Calculated properties

We ran r2SCAN on RuB2 (Pmmn) and found that its volume is 9 A^3/atom. Experiment gives it a volume of 8.97 Å³/atom (diffraction).
When lead titanate (P4mm) is calculated with PBE (remark: doubtful: it relaxed to a cell whose proportions differ from the given one's by over 8%), the volume is 14 A^3/atom. Measurements on PbTiO3 (P4mm) find a volume of 12.68 Å³/atom (298 K, diffraction).
When Cd₂SSe (R3m) is calculated with PBE+D3, the volume is 27 A^3/atom.
We ran PBEsol on TiP-type molybdenum monocarbide and found that its volume is 10 A^3/atom.
We ran PBE on AlInCu₂O₄ (P2/m) and found that its volume is 12 A^3/atom.
When InGa2AlO6 (R3) (R3 order with 54% unlike pairs) is calculated with MACE-MPA-0+D3(BJ) (machine-learned potential), the volume is 10 A^3/atom.
We ran rSCAN on Al₄CdO₇ (C2/c) (under uniaxial strain of +1.2% in the [100] direction) and found that its volume is 12 A^3/atom.
We ran PBEsol on AlGa₃B₂N₆ (Cm) (under 2.5 GPa) and found that its volume is 9 A^3/atom.
When SnVSe₄ (P-3m1) is calculated with PBE+D3(BJ), the volume is 22 A^3/atom.
We ran LDA on molybdenum trioxide (Cmcm) and found that its volume is 12 A^3/atom. Experiment gives MoO3 (Pnma) a volume of 12.69 Å³/atom (diffraction).
We ran LDA on AlSb (F-43m) and found that its volume is 29 A^3/atom. Experimentally, AlSb (F-43m) has a volume of 28.86 Å³/atom (diffraction).
We ran PET-OMat-S (machine-learned potential) on V₂ScN₂Br (P-6m2) and found that its volume is 13 A^3/atom.
When Bi₂Ag₃K₃ (P-6m2) is calculated with LDA, the volume is 28 A^3/atom.
When NiPtFe₂ (Pmmm) is calculated with MACE-MPA-0 (machine-learned potential), the volume is 13 A^3/atom.
We ran GFN1-xTB (tight binding) on Ni₂CoSi₆ (P-3m1) and found that its volume is 14 A^3/atom.
We ran MACE-MPA-0 (machine-learned potential) on Ge₂ScSbTe₅ (Cm) and found that its volume is 31 A^3/atom.
We ran PBEsol on defect chalcopyrite mercury thiogallate (I-4) and found that its volume is 22 A^3/atom. As measured, it has a volume of 22.21 Å³/atom (diffraction).
We ran PBE on V₃HfSi₃Ge (Pm) and found that its volume is 15 A^3/atom.
When MoTiHfN₃ (P3m1) is calculated with PET-OMAD-S (machine-learned potential), the volume is 10 A^3/atom.
When Nb₅Ta₃N₈ (P3m1) (-1.6% equibiaxial strain in (0001)) is calculated with r2SCAN, the volume is 11 A^3/atom.
We ran LDA on MoSSe (P6₃mc) and found that its volume is 18 A^3/atom.
We ran PET-OMAD-S (machine-learned potential) on Cd₂SnCuSe₄ (C2/m) (under 12 GPa) and found that its volume is 19 A^3/atom.
We ran LDA on Sn₄CuAu₃ (P2/m) (under uniaxial strain of -3% in the [001] direction) and found that its volume is 21 A^3/atom.
When Hg₂SSe (Pmc2₁) is calculated with Stillinger-Weber (force field), the volume is 27 A^3/atom.
When PtZrS₄ (P2/m) is calculated with rev-vdW-DF2, the volume is 20 A^3/atom.
We ran PBEsol on ZnTaO3 (Pm-3m) and found that its volume is 12 A^3/atom.
We ran PBEsol on TiTaHf₂Si₄ (Pm) and found that its volume is 16 A^3/atom.
When MgReSbBi (I4/mmm) is calculated with MACE-MPA-0 (machine-learned potential), the volume is 23 A^3/atom.
When scandium (Im-3m) is calculated with r2SCAN, the volume is 25 A^3/atom. As measured, Sc (P63/mmc) has a volume of 24.81 Å³/atom (diffraction).
We ran PBE+D3 on CuAu-type GaInAs₂ and found that its volume is 26 A^3/atom.
When wurtzite SiGe (-2.4% equibiaxial strain in (0001)) is calculated with PBE, the volume is 21 A^3/atom.
When silver tantalate (R-3c) (under uniaxial strain of -0.75% in the [0001] direction) is calculated with PBEsol, the volume is 12 A^3/atom. As measured, unstrained AgTaO3 (R3c) has a volume of 12.10 Å³/atom (diffraction).